First-principles data

vdW-DF-C09 gives ordered Ta0.5Nb0.5N (No. 187) a formation energy from the elements of -1.62 eV/atom. GFN1-xTB (tight binding) predicts that ordered Al0.5Ga0.5P (No. 156) has a bulk modulus B of 68 GPa. SevenNet-l3i5 (machine-learned potential) gives LuScLa2O6 (No. 156) an atomic volume of 14.5 A^3/atom. RPBE gives CdHgSTe (P4/mmm) (at 4.5 GPa) a density of states within about 0.2 eV of the Fermi energy of 0.260 states/eV per atom and an average band velocity magnitude at EF of 6.852 10⁵ m/s. Experimentally, P (Cmce) has a volume of 19.03 Å³/atom (293 K, diffraction). r²SCAN+D3(BJ) gives P (No. 64) (remark: doubtful: it relaxed to a cell whose proportions differ from the given one's by over 8%) an atomic volume of 19.4 A^3/atom. DFT (r2SCAN) predicts that ScTiN2 (Pmmn) (+2% uniaxial strain along [010]) has a calculated Eg of 0.00 eV. PBE+D3(BJ) gives ordered InSe0.5S0.5 (No. 160) (+3.38% shear deformation between [1-100] and [0001]) a strain energy of 1.128 meV atom⁻¹ and a shear stress of 0.407 GPa. DFT-PBEsol predicts that Ge2Sb2Te5 (Cm) (+3% biaxial strain in the (001) plane) (remark: doubtful) has a strain energy of 15.52 meV atom⁻¹.